Computed values

CsPbCO₃F (P6̄m2, #187), +1.5% biaxial strain in the (0001) plane
functional: DFT (PBEsol)
cell volume per atom: 18 A^3/atom
measured: unstrained CsPbCO3F (P-6m2): volume = 18.35 Å³/atom (293 K, diffraction)

MoGeO₂ (R3̄m, #166), -1% uniaxial strain along [11-20]
functional: HSE12s
cell volume per atom: 11 A^3/atom

Ca₂Ti₂SnO₈ (C2/m, #12)
functional: DFT (PBEsol)
cell volume per atom: 13 A^3/atom

Sc₃In₃Sn₂GeAl₃ (P1̄, #2)
functional: DFT (PBEsol)
cell volume per atom: 20 A^3/atom

cuprous oxide (Cu₂O) (Pn3̄m, #224), at 8 GPa
functional: vdW-DF-cx
cell volume per atom: 12 A^3/atom
measured: Cu2O (Pn-3m) at ambient pressure: volume = 12.96 Å³/atom (diffraction)

SnSi₃ (P4̄m2, #115)
functional: PET-MAD-S 1.6 (machine-learned potential)
cell volume per atom: 23 A^3/atom

PtCd₃ (Pmmm, #47)
functional: DFT (PBEsol)
cell volume per atom: 18 A^3/atom

PdAgZn (I4mm)
functional: hybrid DFT (HSE06)
remark: doubtful: it relaxed to a cell whose proportions differ from the given one's by over 8%
cell volume per atom: 16 A^3/atom

Al₅P₃Sb₂ (R3m, #160)
functional: hybrid DFT (HSE06)
cell volume per atom: 24 A^3/atom

CsLi₂F₃ (I4/mmm, #139)
functional: MS1
cell volume per atom: 14 A^3/atom

InGa₆As₇ (I4̄m2, #119)
functional: GFN1-xTB (tight binding)
cell volume per atom: 24 A^3/atom

Ti₆Al₃C₂N (Cm, #8), +1.2% biaxial strain in the (010) plane
functional: DFT (PBEsol)
cell volume per atom: 14 A^3/atom

Rb2CaF4 (I4/mmm)
functional: PBE0
cell volume per atom: 20 A^3/atom

nine-layer rhombohedral barium ruthenate, +1.6% uniaxial strain along [0001]
functional: DFT (LDA)
cell volume per atom: 13 A^3/atom
measured: unstrained BaRuO3 (R-3m): volume = 13.78 Å³/atom (diffraction)

Ta₂Ge (I4/mmm, #139)
functional: rVV10
cell volume per atom: 18 A^3/atom

BaPt3Ag2 (P6/mmm)
functional: OFR2
cell volume per atom: 20 A^3/atom

Sn₂SeS₃ (R3̄m, #166), +1.2% biaxial strain in the (0001) plane
functional: SCAN+rVV10
cell volume per atom: 25 A^3/atom

La₂Lu₂S₄TeSe (C2, #5)
functional: SG4
cell volume per atom: 30 A^3/atom

Ni4SnSiO8 (F-43m)
functional: SevenNet-l3i5 (machine-learned potential)
cell volume per atom: 10 A^3/atom

LaCu₂P₂ (P3̄m1, #164)
functional: DFT (r2SCAN)
cell volume per atom: 18 A^3/atom

CaMn₂As₂ (P2₁/m, #11)
functional: DFT (r2SCAN)
remark: doubtful
cell volume per atom: 20 A^3/atom

Sn₂S₂SeTe (P3m1, #156)
functional: rVV10
cell volume per atom: 27 A^3/atom

InAlBSb3 (Pmn21)
functional: PET-OMAD-S (machine-learned potential)
cell volume per atom: 26 A^3/atom

In₃BSb₄ (I4̄2m, #121)
functional: PBE0-1/3
cell volume per atom: 29 A^3/atom